Calculations on TaZnAl2 (space group I4/mmm) with rSCAN yield an electronic density of states near the Fermi level (within about 0.2 eV) of 0.374 states/eV per atom and an avg. Fermi velocity vF of 5.187 10⁵ m/s. Calculations on B1 TaC ((110) plane strained biaxially by -1.5%, remaining dimensions unchanged) with SCAN yield an electronic density of states near the Fermi level (within about 0.2 eV) of 0.290 states/eV per atom and an avg. Fermi velocity vF of 10.13 10⁵ m/s. With OFR2, we obtain for Nb2AlC (space group R3m) an electronic density of states near the Fermi level (within about 0.2 eV) of 0.380 states/eV per atom and an avg. Fermi velocity vF of 4.990 10⁵ m/s. Calculations on Na2TiCrSe4 (space group P2/m) with r²SCAN+SOC (remark: doubtful) yield an electronic density of states near the Fermi level (within about 0.2 eV) of 0.379 states/eV per atom. Calculations on In (space group I4/mmm) (uniaxial [001] strain of +2%) with HSE06 yield an electronic density of states near the Fermi level (within about 0.2 eV) of 0.365 states/eV per atom and an avg. Fermi velocity vF of 17.80 10⁵ m/s. Calculations on NbCuCo4 (space group F-43m) with LDA yield an electronic density of states near the Fermi level (within about 0.2 eV) of 1.464 states/eV per atom, a spin polarization near the Fermi level of -54.47 % and a largest local magnetic moment (spin contribution) of 0.786 μB. Calculations on Hf3ZrC2S2 (space group P3m1) with vdW-DF3-opt1 yield an electronic density of states near the Fermi level (within about 0.2 eV) of 0.197 states/eV per atom. Calculations on HfZrS2Se2 (space group C2/m) (lattice fixed to that of HfVS2Se2) with MS-B86bl yield an electronic density of states near the Fermi level (within about 0.2 eV) of 0.057 states/eV per atom. Calculations on Nb3Ru (space group Immm) with rSCAN yield an electronic density of states near the Fermi level (within about 0.2 eV) of 0.579 states/eV per atom and an avg. Fermi velocity vF of 5.368 10⁵ m/s. With LDA, we obtain for ZrIrGe (space group P-62m) an electronic density of states near the Fermi level (within about 0.2 eV) of 0.563 states/eV per atom. Calculations on V2CuC (space group R3m) (lattice fixed to that of V2RhC) with HSE06 yield an electronic density of states near the Fermi level (within about 0.2 eV) of 0.647 states/eV per atom and an avg. Fermi velocity vF of 3.368 10⁵ m/s. Calculations on ZnZr3N (space group Pmmm) with r²SCAN+rVV10 yield an electronic density of states near the Fermi level (within about 0.2 eV) of 0.553 states/eV per atom. Calculations on Mg2Ni4AsP3 (space group Amm2) (+1.8% shear strain between [100] and [001]) with PBEsol yield an electronic density of states near the Fermi level (within about 0.2 eV) of 0.427 states/eV per atom, a strain energy per atom of 0.423 meV atom⁻¹ and a shear component of the stress tensor of 0.560 GPa. With HSE03+SOC, we obtain for ScV5 (space group Cmmm) an electronic density of states near the Fermi level (within about 0.2 eV) of 1.132 states/eV per atom. Calculations on FeAl (space group Imma) (+1% equibiaxial strain in (001)) with MS-PBEl (remark: doubtful: it relaxed to a cell whose proportions differ from the given one's by over 8%) yield an electronic density of states near the Fermi level (within about 0.2 eV) of 0.545 states/eV per atom, an avg. Fermi velocity vF of 4.022 10⁵ m/s, a spin polarization near the Fermi level of -32.31 %, a largest local magnetic moment (spin contribution) of 2.133 μB, a strain energy per atom of 2.466 meV atom⁻¹ and an average of the two in-plane principal stresses (tension taken as positive) of 3.192 GPa. In experiments on unstrained FeAl (Pm-3m), the ordered moment is 0 μB (for Fe). With optB88-vdW, we obtain for PdIn2 (space group I4/mcm) (+0.8% equibiaxial strain in (100)) an electronic density of states near the Fermi level (within about 0.2 eV) of 0.382 states/eV per atom. Calculations on La3Al2 (space group Immm) with HSE06 yield an electronic density of states near the Fermi level (within about 0.2 eV) of 0.593 states/eV per atom, a Hill shear modulus of 27.32 GPa, a modulus of elasticity (Hill average) of 68.35 GPa, a Voigt-Reuss-Hill Poisson ratio ν_VRH of 0.251, an aggregate compressional wave velocity VP of 3.930 km s⁻¹ and a polycrystalline shear wave velocity of 2.267 km s⁻¹. With r²SCAN+D3(BJ), we obtain for Cs2NaZnF6 (space group Fm-3m) (at 16 GPa) (remark: doubtful: the average over energy may be far from the value at the Fermi level itself, and can even change the other way) an electronic density of states near the Fermi level (within about 0.2 eV) of 1.015 states/eV per atom. With r²SCAN, we obtain for In3NAsSb (space group P3m1) (uniaxial [1-100] strain of -0.5%) an electronic density of states near the Fermi level (within about 0.2 eV) of 0.161 states/eV per atom, a ρ × λ (directional average) of 68.81 10⁻¹⁶ Ω m², a strain energy per atom of 0.082 meV atom⁻¹ and a σ (uniaxial, tension positive) of -0.221 GPa. Calculations on MgY2Al (space group Fm-3m) with PBEsol yield an electronic density of states near the Fermi level (within about 0.2 eV) of 0.584 states/eV per atom, an avg. Fermi velocity vF of 3.428 10⁵ m/s, a Drude plasma energy ħω_p averaged over directions of 2.861 eV and a ρ × λ (directional average) of 22.28 10⁻¹⁶ Ω m². With BEEF-vdW, we obtain for CaZn2Al2 (space group P4/nmm) (remark: doubtful) an electronic density of states near the Fermi level (within about 0.2 eV) of 0.350 states/eV per atom. Calculations on Zr2Mo3Ir (space group R-3m) ([11-20]–[1-100] shear strain: +3%) with r²SCAN+SOC yield an electronic density of states near the Fermi level (within about 0.2 eV) of 0.707 states/eV per atom. Calculations on TiCu2Ga (space group P4/mmm) with LDA yield an electronic density of states near the Fermi level (within about 0.2 eV) of 0.961 states/eV per atom, an avg. Fermi velocity vF of 3.239 10⁵ m/s, a Hill shear modulus of 50.23 GPa, a modulus of elasticity (Hill average) of 136.1 GPa, a total-energy difference E − E_Fm-3m of 103.1 meV atom⁻¹ and a Voigt-Reuss-Hill Poisson ratio ν_VRH of 0.354. Calculations on Nb3Ti2Mo4 (space group P-3m1) with PBEsol (remark: doubtful) yield an electronic density of states near the Fermi level (within about 0.2 eV) of 1.010 states/eV per atom.